When Cu2MgGeS2Se2 (space group C2) is calculated with MACE-MPA-0 (machine-learned potential), the average volume per atom is 21.5 A^3/atom.
When tetragonal Cu2CoAl4 (space group P4/mmm) is calculated with MS1, the average volume per atom is 13.6 A^3/atom.
When beta-molybdenum disilicide (+0.8% biaxial strain in the (10-10) plane) is calculated with r²SCAN, the average volume per atom is 13.5 A^3/atom. In the lab, unstrained MoSi2 (I4/mmm) shows a volume of 13.42 Å³/atom (diffraction).
When Cd3Zn5S6Te2 (space group P3m1) is calculated with r²SCAN, the average volume per atom is 23.9 A^3/atom.
We ran GGA-PBEsol on monoclinic Pd4AuIn (space group C2/m) (+0.8% biaxial strain in the (001) plane) and found that its average volume per atom is 15.7 A^3/atom.
When AgTaO3 (space group Pm-3m) is calculated with LDA, the average volume per atom is 11.9 A^3/atom. As measured, AgTaO3 (R3c) has a volume of 12.10 Å³/atom (diffraction).
When tetragonal Ag8In (space group I4/mmm) is calculated with SOGGA11, the average volume per atom is 19.1 A^3/atom.
We ran r²SCAN on CeAuOS (space group Cmme) and found that its average volume per atom is 18.7 A^3/atom.
When tetragonal Ac2HfN2O2 (space group I4/mmm) is calculated with GGA-PBEsol, the average volume per atom is 16.2 A^3/atom.
We ran PET-OMat-S (machine-learned potential) on monoclinic V3MnO8 (space group Cm) and found that its average volume per atom is 12.1 A^3/atom.
When NaCl-type cadmium sulfide (at 7.5 GPa) is calculated with r2SCAN+SOC, the average volume per atom is 18.9 A^3/atom. Measurements on CdS (F-43m) at ambient pressure find a volume of 24.81 Å³/atom (diffraction).
We ran r²SCAN on monoclinic AuSn4P2 (space group C2/m) and found that its average volume per atom is 24.9 A^3/atom.
We ran HSE on tetragonal Cs2HfBr5I (space group I4mm) (+2% biaxial strain in the (110) plane) and found that its average volume per atom is 40.9 A^3/atom.
When trigonal In2ZrCl6 (space group P-31m) (at 3 GPa) is calculated with vdW-DF-cx, the average volume per atom is 26.4 A^3/atom.
We ran GGA-PBEsol on monoclinic Co2NiPd (space group P21/m) and found that its average volume per atom is 11.6 A^3/atom.
When tetragonal Ni5GaP (space group P4/mmm) is calculated with r2SCAN+SOC, the average volume per atom is 11.3 A^3/atom.
When ZnIrBr6 (space group P-3) is calculated with PET-OMAD-S (machine-learned potential), the average volume per atom is 25.5 A^3/atom.
We ran r²SCAN on monoclinic Sn2HgZnS4 (space group Cm) and found that its average volume per atom is 24.6 A^3/atom.
When trigonal Pt2ZnGe2 (space group P-3m1) is calculated with HSE03, the average volume per atom is 16.9 A^3/atom.
When HfCoGa2 (space group Cmcm) is calculated with GGA-PBEsol, the average volume per atom is 14.7 A^3/atom. Experimentally, HfCoGa2 (I4mm) has a volume of 15.17 Å³/atom (diffraction).
We ran HSE on orthorhombic CuCd2ScTe4 (space group Fmm2) and found that its average volume per atom is 33.0 A^3/atom.
We ran PET-OMAD-S (machine-learned potential) on trigonal SiC (silicon carbide) (space group P3m1) (-1% uniaxial strain along [1-100]) and found that its average volume per atom is 10.3 A^3/atom. In the lab, unstrained SiC (51-layer polytype, R3m) shows a volume of 10.34 Å³/atom (diffraction).
We ran LDA on cubic Nb2CrRu (space group Fm-3m) and found that its average volume per atom is 14.5 A^3/atom.
We ran LDA on monoclinic RbTlP (space group C2/m) and found that its average volume per atom is 28.1 A^3/atom.
When orthorhombic Au4In (space group Imma) is calculated with r2SCAN+rVV10, the average volume per atom is 18.2 A^3/atom.
We ran GGA-PBEsol on tetragonal NbCo2Ag (space group P4/mmm) (P4/mmm order with 67% unlike pairs) and found that its average volume per atom is 13.1 A^3/atom.
When Li4SnSiS6 (space group P1) (+3% uniaxial strain along [100]) is calculated with r²SCAN, the average volume per atom is 21.0 A^3/atom.
When triclinic C10H5ClO3 (space group P-1) (at 2 GPa) is calculated with r2SCAN+D3(BJ), the average volume per atom is 9.6 A^3/atom. As measured, C10H5ClO3 (P-1) at ambient pressure has a volume of 11.05 Å³/atom (100 K, diffraction).
When Bi4Se3Te3 (space group R3m) (+1.6% uniaxial strain along [11-20]) is calculated with PET-OMat-S+D3(BJ) (machine-learned potential), the average volume per atom is 31.0 A^3/atom.
When Mg12Zn2In3Ga (space group P-6) (+3% biaxial strain in the (10-10) plane) is calculated with r²SCAN, the average volume per atom is 21.7 A^3/atom.
We ran GGA-PBEsol on orthorhombic Au6CdBi (space group Pmm2) and found that its average volume per atom is 18.7 A^3/atom.
We ran PET-MAD-S 1.6+D3(BJ) (machine-learned potential) on C4H6Cl10Ge4 (space group P-1) and found that its average volume per atom is 19.3 A^3/atom.